Computed values

r²SCAN run on orthorhombic Mn2B in Fddd, No. 70 finished: volume = 9 Å³ per atom [experimental value: Mn2B (I4/mcm): volume = 9.29 Å³/atom (diffraction)]
r2SCAN+U+rVV10 run on MgCrC2O6 in P-1, No. 2 finished: volume = 11 Å³ per atom
r2SCAN+rVV10 run on Mg2CrO3(OH)2 in Pbcm, No. 57 finished: volume = 9 Å³ per atom
r²SCAN run on Ca2LaYMg2Ta2O12 in P1, No. 1 finished: volume = 12 Å³ per atom
r²SCAN run on Mn2AlGe in I4/mmm, No. 139 finished: volume = 14 Å³ per atom
r²SCAN run on MnGaSi in P4/nmm, No. 129 finished: volume = 12 Å³ per atom
r²SCAN run on AlSi3 in Pmma, No. 51 finished: volume = 19 Å³ per atom
r²SCAN run on BaAcGe3 in I-42d finished: volume = 31 Å³ per atom
r2SCAN+rVV10 run on Ta2CO7 in P-1, No. 2 finished: volume = 12 Å³ per atom
r²SCAN run on ZrSnGe in Cmcm, No. 63 finished: volume = 22 Å³ per atom
r2SCAN+rVV10 run on PbSn6GeS8 in R3, No. 146 finished: volume = 26 Å³ per atom
r²SCAN run on NiGe3 in Pnma, No. 62 finished: volume = 17 Å³ per atom
r2SCAN+rVV10 run on AlSiNSeF2 in Pm, No. 6 finished: volume = 15 Å³ per atom
r2SCAN+U run on K4LiTi5F20 in Cmmm finished: volume = 13 Å³ per atom
r²SCAN run on Zn2AuO3 in C2/m, No. 12 finished: volume = 13 Å³ per atom
r²SCAN run on Ba3Nb2O7 in I4/mmm, No. 139 finished: volume = 15 Å³ per atom